compound & space group & functional & result & experiment \\
\hline
yttrium orthoaluminate & P6$_{3}$cm & r2SCAN & mass density 4.67 g cm⁻³; decomposition energy (negative if stable) 97 meV per atom; E$_{coh}$ 6.79 eV/atom & YAlO3 (perovskite, Pnma): density 5.35 g/cm³ (from unit-cell volume) \\
Ni$_{3}$Fe & I4/mmm & r2SCAN & enthalpy of formation -0.10 eV/atom & - \\
VN & P63/mmc & r2SCAN & enthalpy of formation -1.31 eV/atom & VN (B1, Fm-3m): formation enthalpy -217.3 kJ/mol \\
Cu2O3 & R-3c & r2SCAN & mass density 6.21 g cm⁻³; decomposition energy (negative if stable) 66 meV per atom; E$_{coh}$ 3.82 eV/atom & - \\
V$_{2}$Pd$_{3}$O$_{8}$ & R$\bar{3}$m & r²SCAN+U & net magnetization 0.00 Bohr magnetons per atom & - \\
strontium iodate & P$\bar{3}$ & HSE06+D3 & cell volume per atom 16.0 Å^3/atom & Sr(IO3)2 (P-1): volume 16.06 Å³/atom (296 K, diffraction) \\
HgPd$_{2}$Gd & Fm$\bar{3}$m & PBE & theoretical band gap 0.00 eV & - \\
RhNbTi$_{2}$ & P4/mmm & r2SCAN & mass density 7.59 g cm⁻³; decomposition energy (negative if stable) 50 meV per atom; E$_{coh}$ 5.76 eV/atom; electronic DOS g(E$_{F}$) 1.02 per eV per atom & - \\
CdK$_{4}$Br$_{6}$ & Im$\bar{3}$m & HSE06 & theoretical band gap 4.13 eV & - \\
CoMn2F6 & P2/m & r²SCAN+U & mass density 4.17 g cm⁻³; decomposition energy (negative if stable) 53 meV per atom & - \\
Al$_{2}$ClF$_{5}$ & Cmcm & r²SCAN+rVV10 & B$_{0}$ 30 GPa & - \\
Fr$_{2}$LiOsC$_{6}$N$_{6}$ & Fm$\bar{3}$m & HSE06 & theoretical E$_{g}$ (direct) 1.26 eV & - \\